Q: What does DFT-LDA give for Pb2LaNbO6 in Pmm2 (remark: doubtful)?
A: The hole mass (harmonic mean over directions) is 0.834 m_e.

Q: What does DFT-LDA give for Ba$_2$ZnBiSb in Ima2?
A: The volume is 34.1 Å³ per atom.

Task: estimate the DFT (PBEsol) result for a sheet of LiO4Br (on the lattice of LiO4I).
Answer: electron affinity 4.86 eV

Q: What does DFT (r2SCAN) give for VIrSi in F-43m?
A: The formation energy is -0.75 eV per atom.

Q: What does DFT-LDA give for ordered Sn$_{0.5}$Ge$_{0.5}$Se$_2$ in P2$_1$/c (+1.6% strain along [010], no Poisson relaxation) (remark: doubtful)?
A: The density of states within about 0.4 eV of the Fermi level is 0.257 states/eV per atom.

Q: What does PET-OMat-S (machine-learned potential) give for Ge$_4$C in I$\bar{4}$m2?
A: The formation energy is 0.42 eV per atom.

Q: What does HSE06@PBE give for Sr2PbZrO6 in Fm-3m (at 7.5 GPa)?
A: The calculated smallest direct gap is 5.029 eV.

Q: What does PET-OMAD-S (machine-learned potential) give for ReSSe in R3m (remark: doubtful: it includes the strain energy of another functional's geometry)?
A: The formation energy is -0.23 eV per atom.

Task: estimate the DFT (PBEsol) result for Sc$_6$FeSb$_2$ in P$\bar{6}$2m ((0001) in-plane biaxial strain of -1%).
Answer: strain normal to the (0001) plane 0.931 %

Task: estimate the PET-OMat-S (machine-learned potential) result for InAlN2 in P-6m2.
Answer: volume 12.9 Å³ per atom

Q: What does DFT (PBEsol) give for BaPbSn$_2$S$_4$ in C2/m?
A: The shortest distance from Pb to its first shell of neighbours is 2.950 Å and the longest distance from Pb to its first shell of neighbours is 2.977 Å.

Q: What does DFT (PBEsol) give for Lu2Y in R-3m?
A: The lattice constant a is 3.463 Å, the lattice constant c is 24.82 Å, the density is 8.481 g/cm³ and the mean distance to the nearest neighbour is 3.382 Å.

Q: What does DFT (PBEsol) give for Ti$_3$NiSi$_4$ in Pm ((001) in-plane biaxial strain of +1.5%)?
A: The longest distance from Ni to its first shell of neighbours is 2.847 Å and the strain normal to the (001) plane is -2.631 %.

Task: estimate the DFT (PBE) result for Sm$_2$NiAsP in P6$_3$/mmc (remark: 4f levels left out).
Answer: calculated gap between filled and empty bands at the mesh's k-points, which can be wider than the band gap (0 if under 0.1 eV) 0.00 eV

Experimentally, PbS0.5Se0.5 (alloy, Fm-3m) has a band gap of 0.33 eV (300 K).
Task: estimate the DFT (r2SCAN) result for ordered PbS$_{0.5}$Se$_{0.5}$ in R$\bar{3}$m.
Answer: calculated smallest direct gap 0.665 eV

Task: estimate the PBE0@PBE result for SnSi$_2$O$_6$ in C2 (-0.5% [100] uniaxial strain).
Answer: calculated smallest direct gap 6.040 eV

Q: What does PBE+D3 give for ordered Ba$_{0.5}$Ca$_{0.5}$F$_2$ in R$\bar{3}$m (+1.5% biaxial strain in (11$\bar{2}$0), no Poisson relaxation)?
A: The mean electron effective mass is 0.51 electron masses.

Task: estimate the PBE0@PBE result for BeZn$_3$Te$_4$ in Cm (+2% [001] uniaxial strain).
Answer: calculated smallest direct gap 3.038 eV

Task: estimate the DFT (r2SCAN) result for SrNi2As2 in I4/mmm (+3% biaxial strain in the (001) plane).
Answer: density of states within about 0.2 eV of the Fermi level 0.521 states/eV per atom, energy relative to the unstrained cell 10.68 meV/atom and mean in-plane stress, positive in tension 3.241 GPa

Q: What does DFT (PBE) give for β-cupric pyrophosphate (constrained to the Mn$_2$P$_2$O$_7$ lattice)?
A: The mean distance to the nearest neighbour is 1.662 Å and the mean distance from the Cu site to its 6 nearest neighbours is 2.221 Å.

Task: estimate the DFT (PBE) result for PbGeO2 in P4/nmm.
Answer: mean electron effective mass 0.33 electron masses

Q: What does DFT (PBEsol) give for BiRuO$_3$ in R3c ((0001) in-plane biaxial strain of +1.5%)?
A: The strain normal to the (0001) plane is -1.537 %.

Q: What does DFT (PBE) give for ordered Ba$_{0.5}$Sr$_{0.5}$Sn$_3$ in Fm$\bar{3}$m (remark: doubtful: the k-mesh, or the interpolation on it, may be too coarse)?
A: The density of states within about 0.2 eV of the Fermi level is 0.365 states/eV per atom.

Q: What does DFT (PBEsol) give for ordered HgS$_{0.5}$Te$_{0.5}$ in P3m1 (constrained to the Cd$_2$STe lattice)?
A: The lowest optical phonon at the zone centre (negative if imaginary) is 10.22 cm⁻¹.